Calculated properties

| crystal | space group | case | functional | remark | result | expt. |
|---|---|---|---|---|---|---|
| tetragonal Ta$_{2}$V$_{2}$GeSi | P4mm | Nb dopant on a Ta site (next to 4 Ge and 1 Si), 1 in 8 | HISS | - | density of states within about 0.4 eV of the Fermi energy 0.354 states/eV per atom | - |
| InSb-IV | Cmcm | - | HSE | - | density of states within about 0.4 eV of the Fermi energy 0.293 states/eV per atom | - |
| trigonal In$_{5}$GaN$_{5}$Sb | P3m1 | - | mBEEF | - | density of states within about 0.4 eV of the Fermi energy 0.100 states/eV per atom | - |
| tetragonal intermetallic Sc$_{2}$MnPt$_{9}$ | P4/mmm | - | r²SCAN | - | density of states within about 0.4 eV of the Fermi energy 0.680 states/eV per atom; near-E$_{F}$ spin polarization 9.02 %; maximum spin magnetic moment on a single atom 4.212 μ_B | - |
| orthorhombic Ti$_{2}$Ir$_{2}$SiGe | Pmn2$_{1}$ | - | r²SCAN | - | density of states within about 0.4 eV of the Fermi energy 0.627 states/eV per atom; TiIrSi–TiIrGe mixing energy (Pnma endmembers as reference) 2.099 meV atom⁻¹ | - |
| trigonal strontium lanthanum iron oxide Sr$_{2}$LaFe$_{3}$O$_{9}$ | P$\bar{3}$m1 | - | SCAN | - | density of states within about 0.4 eV of the Fermi energy 0.223 states/eV per atom; near-E$_{F}$ spin polarization -10.88 %; maximum spin magnetic moment on a single atom 3.497 μ_B | Sr2LaFe3O9 (P-3c1): ordered moment 3.28 μB (for Fe, 5 K, neutron powder diffraction) |
| tetragonal intermetallic TaRu$_{3}$IrCo$_{3}$ | P$\bar{4}$m2 | neutral Ir-site vacancy, 32-atom cell | r2SCAN+rVV10 | - | density of states within about 0.4 eV of the Fermi energy 1.189 states/eV per atom | - |
| PdNi3GeSi3 | R3 | neutral Pd-on-Ni antisite, 32-atom cell | GGA-PBEsol | doubtful: the average over energy may be far from the value at the Fermi level itself, and can even change the other way | density of states within about 0.4 eV of the Fermi energy 0.395 states/eV per atom | - |
| ZrCo2BSi | I4mm | - | HISS | - | density of states within about 0.4 eV of the Fermi energy 0.247 states/eV per atom | - |
| Cr2Ru | Fd-3m | neutral Ru vacancy, 24-atom cell | MS2 | - | density of states within about 0.4 eV of the Fermi energy 0.813 states/eV per atom | - |
| tetragonal intermetallic Zr$_{4}$ZnGa | P4/mcc | - | TM | - | density of states within about 0.4 eV of the Fermi energy 1.170 states/eV per atom | - |
| orthorhombic strontium copper nickel antimonide Sr$_{2}$CuNi$_{3}$Sb$_{4}$ | C222 | Co dopant on a Ni site (5-fold site), 1 in 9 | HSE | - | density of states within about 0.4 eV of the Fermi energy 0.395 states/eV per atom | - |
| tetragonal intermetallic Mo$_{7}$Ag | P4/mmm | neutral Ag on the Mo site (site 3 of 3), 32-atom cell | GGA-PBEsol | - | density of states within about 0.4 eV of the Fermi energy 0.846 states/eV per atom | - |
| trigonal Al | P31m | Hg substitutional (site 1 of 4), 1 in 54 | GGA-PBEsol | - | density of states within about 0.4 eV of the Fermi energy 0.452 states/eV per atom | - |
| tetragonal yttrium scandium arsenide Y$_{2}$ScAs$_{2}$ | P4/mbm | - | HSE | - | density of states within about 0.4 eV of the Fermi energy 0.583 states/eV per atom | - |
| orthorhombic CaVO3 | Pnma | - | vdW-DF | - | density of states within about 0.4 eV of the Fermi energy 0.407 states/eV per atom | - |